{"formula": "GeSe2", "sg": "I-42d", "experiment": "GeSe2 (P21/c): band gap 2.5 eV (crystalline)", "xc": "DFT-HSE06", "theoretical Eg^dir [eV]": 2.600}
{"formula": "SiMoN2H4", "sg": "Amm2", "case": "sheet, 1 layer", "xc": "HSE06@PBE", "electron affinity χ [eV]": 3.9}
{"formula": "B2MgS6Sr2", "sg": "C2/m", "xc": "DFT-r2SCAN", "theoretical largest energy gap near the Fermi level [eV]": 1.979, "theoretical energy separation between the highest filled and lowest empty states [eV]": 1.979}
{"formula": "(001)-oriented CN2Ti3 surface", "sg": "Immm", "case": "film 9.0 angstroms in thickness", "xc": "DFT-r2SCAN", "DOS within ~0.2 eV of EF [states/eV per atom]": 0.461}
{"formula": "Ge5Si", "sg": "Cm", "case": "point defect Si_Ge (q = 0) (site 3 of 5), biaxial ε∥ = +1.5% in (11-20) ({110} in cubic indices), 24 atoms/cell", "xc": "DFT-PBE", "theoretical energy separation between the highest filled and lowest empty states [eV]": 0.000}
{"formula": "In3GaSe4", "sg": "P3m1", "case": "neutral H interstitial, 32-atom cell, from the pure elements", "xc": "DFT (LDA)", "remark": "doubtful: it includes the strain energy of another functional's geometry", "ΔEf [eV]": 1.1}
{"formula": "TeZn", "sg": "P6_222", "case": "point defect Bi_Te, doped with 8.33% bismuth", "xc": "DFT-PBEsol", "lattice constant a [Å]": 4.281, "cell length c [Å]": 9.498, "mean distance between the dopant and its 4 nearest neighbours [Å]": 2.658, "volumetric strain based on volume per atom [%]": 0.502}
{"formula": "(0001)-oriented α-quartz O2Si surface", "case": "film 11.0 angstroms in thickness", "experiment": "bulk O2Si (P42/mnm): optical gap 8.75 eV (single crystal, 290 K, optical absorption threshold)", "xc": "PBE0@PBE", "theoretical Eg^dir [eV]": 6.358}
{"formula": "MoRu", "sg": "P-6m2", "case": "(11-20) surface, 6.9 Å film", "xc": "BLYP", "workfunction [eV]": 3.4}
{"formula": "Ga2In4Se5Te", "sg": "Cm", "case": "atomically thin sheet, layer count 2", "xc": "PBE+D4", "electron affinity χ [eV]": 4.5}
{"formula": "(11-20)-oriented AlGaPSb surface", "sg": "R3m", "case": "film 6.1 angstroms in thickness", "xc": "DFT-PBEsol", "workfunction [eV]": 4.8}
{"formula": "ilmenite TiFeO3", "sg": "R-3", "experiment": "a = 5.088, c = 14.073 Å (ilmenite, 298 K)", "xc": "DFT-PBEsol", "lattice constant a [Å]": 5.024, "cell length c [Å]": 13.88}
{"formula": "(11-20)-oriented CaGeSi surface", "sg": "R3m", "case": "film 7.8 angstroms in thickness", "xc": "DFT (LDA)", "workfunction [eV]": 3.4}
{"formula": "CoNi", "sg": "R-3m", "case": "point defect Ni_Co (q = 0), 32-atom supercell, Co-rich conditions", "xc": "DFT-r2SCAN", "ΔEf [eV]": 0.0}
{"formula": "Zn4Te3Se", "sg": "P-43m", "xc": "PET-OMAD-S+D3(BJ) (machine-learned potential)", "G_VRH [GPa]": 23.78, "Hill Young's modulus EH [GPa]": 62.67, "highest Gamma-point phonon wavenumber of the calculated cell [cm⁻¹]": 205.6, "energy relative to the composition-weighted average of ZnSe and ZnTe in their F-43m forms [meV per atom]": 15.29}
{"formula": "wolframite-type O4ScTa", "xc": "DFT-PBEsol", "shortest interatomic distance d_min [Å]": 1.897}